Ba₃Sc(CO₃)F₇ in Cmcm / an estimate of Ce³⁺'s light (r²SCAN+U ΔSCF and a learned potential's force constants) / estimated Stokes shift for trivalent cerium 0.22 eV / estimated spectral width of each of the two luminescence bands of trivalent cerium at 300 K 190 meV
Ba5Al5Sn in P-6m2, (0001) surface / r2SCAN / r2SCAN molecular adsorption energy of CH₄ -0.12 eV
Fe₄Co₅ in I4/mmm / r²SCAN+rVV10 / formation enthalpy -0.14 eV per atom
Cu₅Au₄Al in P-1 / r²SCAN+rVV10 / formation enthalpy -0.12 eV per atom